formula	symmetry	case	theory	remark	highest zone-center phonon [cm-1]	observed
rhombohedral KNbO$_{3}$	R3m	+3% strain applied along the [11$\bar{2}$0] axis	PBEsol	without LO-TO splitting	582	unstrained KNbO3 (R3m): highest zone-centre phonon = 600 cm⁻¹ (A1(TO) frequency)